| Formula | Space group | measured | Functional | Remark | Static dielectric constant |
|---|---|---|---|---|---|
| Sr₂AlNbO₆ | Fm3̄m | static permittivity 18.7 (polycrystal, 90 K, capacitance bridge) | DFT (PBE) | - | 31.1 |
| LiGdF4 | I41/a | - | DFT (PBEsol) | - | 8.7 |
| NaBrO₃ | P2₁3 | static permittivity 5.96 (NaClO3 structure, single crystal, 298 K) | revPBE | - | 7.0 |
| KTP-type TlTiO(PO₄) | - | - | DFT (PBEsol) | - | 25.5 |
| K₂Mo₃O₁₀ | C2/c | static permittivity 5.6 (ceramic, microwave, sintered at 520 C) | DFT (r2SCAN) | - | 8.5 |
| CdCl2-type NiCl₂ | - | - | HSE06+D3 | D3 may have made this false | 5.3 |
| Bi₄O₃(BO₃)₂ | P2₁/c | - | HSE06+D3 | - | 40.0 |
| beryllonite (NaBePO₄) | - | - | BLYP | - | 7.5 |
| Bi₂Mo₃O₁₂ | P2₁/c | static permittivity 19 (ceramic, at microwave frequency) | RPBE | it relaxed far from the starting structure | 18.2 |
| fergusonite LaNbO₄ | - | static permittivity 20 (ceramic, at microwave frequency) | DFT-LDA | - | 21.4 |
| clinopyroxene CaMgSi₂O₆ | - | static permittivity 10 (diopside) | DFT (PBEsol) | - | 8.6 |
| AlAs | - | static permittivity 10.1 (zincblende, 300 K) | r2SCANh | - | 9.9 |
| (NH₄)₆Sb₄(SO₄)₃F₁₂ | P3 | static permittivity 7.6 (single crystal, along a, independent of temperature) | DFT (r2SCAN) | - | 9.2 |
| monoclinic double perovskite Sr₂YNbO₆ | - | static permittivity 32 (ceramic, microwave frequency) | r2SCAN0 | - | 28.0 |
| rock-salt SrSe | - | static permittivity 8.5 | PBE+D3 | - | 11.2 |
| LiH | Fm3̄m | static permittivity 12.9 (table mostly at 300 K) | BLYP | - | 17.9 |
| cubic SrF₂ | Fm3̄m | static permittivity 6.6 | r2SCANh | - | 6.5 |
| Dy₃Ga₅O₁₂ garnet | - | static permittivity 12.15 (ceramic, at 14.6 GHz) | r2SCANh | - | 12.2 |
| rock-salt KF | - | static permittivity 5.5 (table mostly at 300 K) | r2SCAN+rVV10 | - | 5.2 |
| tetragonal KN3 | I4/mcm | static permittivity 6.9 | hybrid DFT (HSE06) | - | 6.0 |
| rhombohedral B₄C | - | static permittivity 10 (rhombohedral) | revPBE+D3 | - | 9.3 |
| scheelite-type CaMoO4 | I41/a | static permittivity 9.5 (ceramic, microwave frequency, sintered with Y2O3-Li2O aid) | DFT-LDA | - | 12.1 |
| CdTe | - | static permittivity 10.2 (zincblende, 300 K) | PBE0 | - | 10.1 |
| LiMgVO₄ | Cmcm | static permittivity 9.1 (microwave dielectric measurement) | revPBE | - | 10.4 |